DFT results

## Te-I, at p = 1.5 GPa
PBE+D3(BJ) results
V/N: 31 Å^3/atom
lab value: Te (P3121) at ambient pressure: volume = 33.94 Å³/atom (diffraction)

## CdFeNiO₄ [Cmcm, #63]
PBE+U results
unit cell dimension a: 6.119 angstrom
b: 9.274 angstrom
c: 6.377 angstrom

## GeSSe [P3m1, #156]
PBE+D3(BJ) results
lowest zone-center optical phonon frequency (negative if imaginary): 28.58 1/cm

## Pt3Au [Pm-3m]
PET-OMat-S (machine-learned potential) results
V/N: 16 Å^3/atom

## GaAl2N3 [Cm]
DFT (PBE) results
unit cell dimension a: 11.58 angstrom
b: 3.159 angstrom
c: 7.477 angstrom
crystal density: 4.165 g/cc
⟨d_NN⟩: 1.912 angstrom
cell angle beta (conventional cell): 104.9 degrees

## MnNa₂O₅Si [P4/nmm, #129]
PBE+U results
unit cell dimension a: 6.448 angstrom
c: 5.176 angstrom

## MnPTe₃ [C2/m, #12], ε_biax = -3% in the (001) plane
rev-vdW-DF2 results
unit cell dimension a: 7.097 angstrom
b: 10.82 angstrom
c: 7.064 angstrom
crystal density: 6.127 g/cc
⟨d_NN⟩: 2.475 angstrom
shortest center-to-vertex distance in the P coordination polyhedron: 2.186 angstrom

## INZn₂, nanosheet
LAK results
remark: doubtful
electron affinity χ: 3.6 eV

## AgCuSe₃Sn [Cm, #8], +0.75% [100] uniaxial strain
DFT (PBEsol) results
DOS near E_F (about ±0.2 eV): 0.091 states/eV per atom
strain energy: 0.243 meV atom⁻¹
σ (uniaxial, tension positive): 0.469 GPa

## O₆Pb₂TiZr [P4mm, #99], -0.75% [100] uniaxial strain
DFT (PBEsol) results
c: 8.463 angstrom
crystal density: 8.065 g/cc
⟨d_NN⟩: 2.058 angstrom
shortest center-to-vertex distance in the Zr coordination polyhedron: 1.955 angstrom
distance from zirconium to the furthest atom in its first coordination sphere: 2.052 angstrom
average transverse strain: 0.333 %

## N₄SiTi₂ [I4̄2d, #122]
PET-OMAD-S+D3(BJ) (machine-learned potential) results
elastic constant C44: 98.14 GPa
Poisson's ratio (Voigt–Reuss–Hill average): 0.298
polycrystalline longitudinal sound velocity: 8.147 km s⁻¹
polycrystalline shear wave velocity: 4.371 km s⁻¹
Debye temperature derived from elastic moduli: 666.1 K

## CsCl-type CoSi [Pm-3m], +2.4% biaxial strain in the (111) plane
DFT-LDA results
V/N: 10 Å^3/atom

## O₄SiSn [P2, #3], +0.75% [010] uniaxial strain
DFT (PBEsol) results
remark: doubtful
m_h* (harmonic average over directions): 4.956 m_e

## GeSi2N4 [Pm], -3.6% biaxial strain in the (100) plane
DFT (PBEsol) results
remark: doubtful
effective mass of electrons: 0.87 m_e

## In₂STe [Ima2, #46]
DFT (PBEsol) results
V/N: 28 Å^3/atom

## tetragonal ClLaO, ε_biax = -3% in the (001) plane
DFT (PBE) results
V/N: 20 Å^3/atom
lab value: unstrained ClLaO (P4/nmm): volume = 19.47 Å³/atom (293 K, diffraction)

## beta-Ag₂Se, ε_biax = +1.5% in the (001) plane
r2SCAN meta-GGA results
distance from silver to the furthest atom in its first coordination sphere: 3.377 angstrom
relative change in the (001) interplanar spacing: -2.488 %

## HfTiW2Si4 [Pm]
DFT (PBEsol) results
V/N: 15 Å^3/atom

## MoTe₂, nanosheet
DFT-LDA results
remark: without LO-TO splitting
top zone-centre optical mode: 294 1/cm

## MoO₁₀V₂W [P4̄, #81], -1% [100] uniaxial strain
r2SCAN meta-GGA results
c: 4.307 angstrom
crystal density: 4.844 g/cc
⟨d_NN⟩: 1.729 angstrom
shortest center-to-vertex distance in the O coordination polyhedron: 1.612 angstrom
distance from oxygen to the furthest atom in its first coordination sphere: 1.962 angstrom
average transverse strain: 0.277 %

## parascandolaite (F₃KMg), ε_biax = -0.5% in the (110) plane
RPBE results
strain energy: 0.365 meV atom⁻¹
half-trace of the in-plane stress tensor (compression negative): -0.623 GPa

## Ti4Al2CN [P-3m1], -1% biaxial strain in the (0001) plane
SevenNet-0 (machine-learned potential) results
V/N: 13 Å^3/atom

## Al₂Mn₂Sc₄Sn₃ [Ibam, #72]
DFT (PBE) results
unit cell dimension a: 8.192 angstrom
b: 18.56 angstrom
c: 5.911 angstrom

## AlCuMn₂ [Pmmm, #47]
RPBE results
theoretical band gap E_g: 0.0 eV